According to r2SCAN, Ba2BiNbO6 [R-3] has a minimum vertical gap Eg,dir of the model's initial r²SCAN bands of 2.42 eV. Experimentally, Ba2BiNbO6 (double perovskite, R-3) has a smallest direct gap of 3.24 eV (film, UV-vis transmission and reflection). At the r2SCAN level, In₆WO₁₂ [R3̄, no. 148] shows a minimum vertical gap Eg,dir of the model's initial r²SCAN bands of 2.79 eV. According to r2SCAN, CuGaGeS₄ [I4̄, no. 82] has a minimum vertical gap Eg,dir of the model's initial r²SCAN bands of 2.00 eV. According to r2SCAN, Ca₂ZrO₄ [Pbam, no. 55] has a minimum vertical gap Eg,dir of the model's initial r²SCAN bands of 4.37 eV.